First-principles data

Calculations on Co3Cu3Sn2 (space group Amm2) with SevenNet-l3i5 (machine-learned potential) yield an enthalpy of formation of 0.04 eV atom⁻¹.

In experiments on unstrained AlN (P63mc), the volume is 10.43 Å³/atom (diffraction). Calculations on B1 AlN (-3% isotropic strain within the (110) plane) with DFT (PBE) yield a V/N of 8.0 Å3/atom.

Calculations on rutile GeO2 (space group P42/mnm) (under biaxial strain of +3% in the (001) plane, other dimensions fixed) with DFT (PBE) yield an energy difference ΔE with respect to the unstrained lattice of 17.84 meV/atom and an avg. in-plane stress (+ = tension) of 9.292 GPa.

When Sn (alpha (diamond cubic), Fd-3m) is measured, the highest zone-centre phonon is 196.7 cm⁻¹ (film, 300 K, Raman mapping). Calculations on gray tin (Sn) (+0.75% isotropic strain within the (001) plane) with r2SCAN meta-GGA (remark: without LO-TO splitting) yield a highest Γ-point phonon frequency of 187 cm⁻¹.

Calculations on PdSeS (space group Pca21) with DFT (PBE) (remark: doubtful: it includes the strain energy of another functional's geometry) yield an enthalpy of formation of -0.24 eV atom⁻¹.

Calculations on SnSi3Ge4 (space group Amm2) with DFT (PBE) yield a V/N of 23.9 Å3/atom.

Calculations on Ti3Mo3C5 (space group Cm) with rSCAN yield a N(E) within ~0.4 eV of E_F of 0.385 states/eV per atom.

As measured, CoPt (L1_0, P4/mmm) has a saturation moment per atom of 0.95 μB (sample only partially ordered, neutron diffraction). With DFT (PBEsol), we obtain for CoPt (space group Pm-3m) a total magnetic moment per atom of 1.16 μ_B/atom.

With DFT (PBEsol), we obtain for NaFeHf2O6 (space group Amm2) (remark: not the ground state; doubtful) a m_e* of 3.93 m0.

With PBE+D3(BJ), we obtain for As3Al2B3N8 (space group Pmm2) a N(E) within ~0.4 eV of E_F of 0.254 states/eV per atom.

Calculations on Au5Ag (space group P2/m) (-1.2% biaxial strain in the (001) plane) with DFT (PBEsol) yield a V/N of 16.8 Å3/atom.

As measured, BN (hexagonal (h-BN), P63/mmc) has a smallest direct gap of 6.45 eV (film, doped, 300 K, photocurrent excitation spectroscopy). With rSCAN, we obtain for h-BN (space group P63/mmc) a theoretical direct band gap of 4.082 eV.

With DFT-LDA, we obtain for pyrochlore Bi2Ru2O7 (-0.5% isotropic strain within the (001) plane) a V/N of 11.9 Å3/atom.

Calculations on BaSrRu2O6 (space group P4/mmm) (-3% isotropic strain within the (001) plane) with WC (remark: doubtful) yield a total magnetic moment per atom of 0.25 μ_B/atom.

With DFT (PBEsol), we obtain for AgCoO4 (space group Amm2) a N(E) within ~0.2 eV of E_F of 0.667 states/eV per atom.

Experimentally, CoGa (Pm-3m) has a formation enthalpy of -71 kJ/mol (B2). With DFT-LDA, we obtain for beta-CoGa (remark: doubtful: it includes the strain energy of another functional's geometry) an enthalpy of formation of -0.31 eV atom⁻¹.

Calculations on Mo3NbSe8 (space group Pmm2) with PBE+D3(BJ) yield an enthalpy of formation of -0.72 eV atom⁻¹.

Calculations on HfSSe (space group P3m1) with vdW-DF-cx yield a V/N of 23.0 Å3/atom.

Calculations on LiBS2 (space group P3m1) (-2% uniaxial strain along [0001]) with HSE06@PBE (remark: doubtful: the k-points may have missed a band edge, or a crossing of bands) yield a theoretical electronic band gap of 1.75 eV.

Calculations on Ge4SSeTe2 (space group Pm) (-0.8% isotropic strain within the (001) plane) with optB88-vdW yield an energy difference ΔE with respect to the unstrained lattice of 1.037 meV/atom and an avg. in-plane stress (+ = tension) of -0.610 GPa.

With DFT (PBE), we obtain for Sn3N4 (space group I-43d) a V/N of 15.4 Å3/atom.

With PET-OMat-S (machine-learned potential), we obtain for Ga2PAs (space group P3m1) (under biaxial strain of -3% in the (10-10) plane, other dimensions fixed) (remark: without LO-TO splitting) a highest Γ-point phonon frequency of 363 cm⁻¹.

When unstrained InP (zinc blende (B3), F-43m) is measured, the highest zone-centre phonon is 306.9 cm⁻¹ (confocal micro-Raman). With PBE+D3(BJ), we obtain for zinc-blende InP (space group F-43m) (+2.4% uniaxial strain along [001]) (remark: without LO-TO splitting) a highest Γ-point phonon frequency of 295 cm⁻¹.

Calculations on CoSiC (space group F-43m) with PET-OMat-S (machine-learned potential) yield a V/N of 10.5 Å3/atom.

Calculations on a sheet of InS with r2SCAN+rVV10 yield a VBM depth below vacuum of 5.99 eV.

Calculations on Zr2Mo2C3Si (space group P63mc) with PET-MAD-S 1.6 (machine-learned potential) yield an elastic stiffness constant C44 of 162.3 GPa, a Poisson's ratio (Hill) of 0.259, a longitudinal sound speed in the polycrystalline material of 7.056 km/s, a v_t (polycrystal) of 4.023 km/s and a Debye temperature from elastic wave velocities of 566.9 K.

Calculations on PbSiC2 (space group I-42d) with PET-MAD-S 1.6 (machine-learned potential) yield an elastic stiffness constant C44 of 142.0 GPa, a Poisson's ratio (Hill) of 0.232, a longitudinal sound speed in the polycrystalline material of 6.133 km/s, a v_t (polycrystal) of 3.625 km/s and a Debye temperature from elastic wave velocities of 497.5 K.

With DFT (PBEsol), we obtain for a 2D form of Sb2Te3 (ε_biax = -1.5% in plane) (remark: without LO-TO splitting) a highest Γ-point phonon frequency of 185 cm⁻¹.

With HSE06 hybrid DFT, we obtain for a sheet of HfS2 a VBM depth below vacuum of 6.84 eV.

With PET-OMat-S (machine-learned potential), we obtain for 3C-SiC (space group F-43m) (under biaxial strain of +3% in the (001) plane, other dimensions fixed) an energy difference ΔE with respect to the unstrained lattice of 27.45 meV/atom and an avg. in-plane stress (+ = tension) of 13.14 GPa.

Calculations on wurtzite InN (space group P63mc) (+1.5% uniaxial strain along [1-100], other dimensions held) with DFT-LDA yield an energy difference ΔE with respect to the unstrained lattice of 2.459 meV/atom and a uniaxial stress σ (positive in tension) of 3.333 GPa.

Calculations on a 2D form of NbMoS3Se with WC (remark: doubtful) yield a vacuum work function of 5.96 eV.